Computed values

Q: What does HSE06 give for half-Heusler ZrPdSn?
A: The computed lowest direct bandgap is 1.45 eV and the computed energy gap including spin-orbit interaction is 0.63 eV.

Task: estimate the rev-vdW-DF2 result for CaZnPbAs2 in R3m.
Answer: cell volume per atom 25.9 Å³/atom

Task: estimate the r2SCAN result for Sc₄SbS₂ in No. 63.
Answer: mass per unit volume 4.25 g/cc, E_hull (compound itself excluded from the hull) 16 meV atom⁻¹, cohesive energy 5.09 eV/atom and electronic density of states at the Fermi level N(EF) 0.37 per eV per atom

Q: What does revTPSS give for Os₂Ga₅Si in No. 12?
A: The net magnetization is 0.00 μ_B/atom.

Task: estimate the r2SCAN result for Mn₃Al₂B₂ in No. 65.
Answer: net magnetization 0.00 μ_B/atom

Q: What does r2SCAN give for CuAu-ordered CuInS₂ in No. 115?
A: The B0 is 74 GPa.
Measurements on CuInS2 (I-42d) find a bulk modulus of 75 GPa.

Task: estimate the the study of adsorption in HSE06+D4 (starting from r2SCAN's structures) result for Zn₃TeS₂(010) surface in No. 9.
Answer: CO adsorption energy (HSE06+D4) -0.37 eV

Q: What does optB86b-vdW give for KRu11O44(IO3) in P1?
A: The ΔEf is -0.77 eV/atom.